DFT results

[WC] layered LiCoO2 in R-3m, at 1.5 GPa: volume = 8.0 Å³ per atom [experiment: LiCoO2 (R-3m) at ambient pressure: volume 8.06 Å³/atom (diffraction)]
[PBEsol] HfZrCAs in P3m1, #156 (remark: doubtful): resistivity from phonons at 300 K (in the basal plane) = 79.51 μΩ cm, resistivity from phonons at 300 K (along c) = 184.4 μΩ cm, electron-phonon coupling constant λ = 1.129, electrons' mean free path at 300 K = 1.831 nm
[PBEsol] rhombohedral aluminium carbide, under biaxial strain of -1.6% in the (0001) plane: strain normal to the (0001) plane = 0.481 %
[PBEsol] antifluorite magnesium germanide in Fm-3m, #225: density = 3.131 g/cm³, mean distance to the nearest neighbour = 2.754 Å, lattice constant a = 6.360 Å, mean distance from the Ge site to its 8 nearest neighbours = 2.754 Å [experiment: density 3.09 g/cm³ (298 K), a = 6.39 Å]
[vdW-DF2] zinc-blende gallium(III) phosphide: hole mass (harmonic mean over directions) = 0.208 m_e [experiment: hole mass 0.5 m_e (zincblende, 300 K)]
[PBE] AlB2N2P in P3m1, #156 (remark: doubtful: the gap is so narrow that the bands may be crossed or inverted): computed band gap = 0.07 eV
[LDA] K2CuBr4 in P4/mmm, on the lattice of K2PdBr4: largest spin moment on one atom = 0.000 μB
[GW (G0W0 from PBE)] half-Heusler TiPdSn: computed smallest direct gap = 1.548 eV
[HSE06@PBE] hexagonal lanthanum oxysulfide, under biaxial strain of +4.5% in the (0001) plane: computed band gap = 4.51 eV
[PET-OMAD-S (machine-learned potential)] hafnium nickel tin half-Heusler: shear modulus (Hill average) = 70.10 GPa, Young's modulus (Hill average) = 176.7 GPa, elastic constant C11 = 234.7 GPa, elastic constant C12 = 66.72 GPa, elastic constant C44 = 62.10 GPa, Poisson's ratio (Hill average) = 0.260 [experiment: shear modulus 65.9 GPa (half-Heusler, isotropic polycrystal, printed as c44, RUS), Young's modulus 161.1 GPa (half-Heusler, polycrystal, hot-pressed, RUS), Poisson's ratio 0.223 (half-Heusler, polycrystal, RUS)]
[MS2] fluorite cerium dioxide, under biaxial strain of +0.75% in the (001) plane: computed band gap = 2.07 eV [experiment: unstrained CeO2 (Fm-3m): band gap 3.19 eV]
[LDA] TaMoN2 in P-6m2, #187: density of states within about 0.2 eV of the Fermi level = 0.442 states/eV per atom, mean Fermi velocity = 4.911 10⁵ m/s
[PBEsol] B3 beryllium telluride, under biaxial strain of -0.8% in the (001) plane: shear modulus (Hill average) = 41.81 GPa, Young's modulus (Hill average) = 102.9 GPa, energy relative to the unstrained cell = 1.123 meV/atom, mean in-plane stress, positive in tension = -0.897 GPa, Poisson's ratio (Hill average) = 0.230
[LDA] galena (lead(II) sulfide), external pressure of 2 GPa: bulk modulus = 74 GPa [experiment: PbS (Fm-3m) at ambient pressure: bulk modulus 58.6 GPa (295 K, Voigt-Reuss-Hill average of measured elastic constants)]
[PBEsol] CdZnSe2 in P-4m2, #115, external pressure of 2 GPa: volume = 24.4 Å³ per atom
[PBEsol] bcc molybdenum, external pressure of 7.5 GPa: volume = 14.9 Å³ per atom [experiment: Mo (Im-3m) at ambient pressure: volume 15.59 Å³/atom (diffraction)]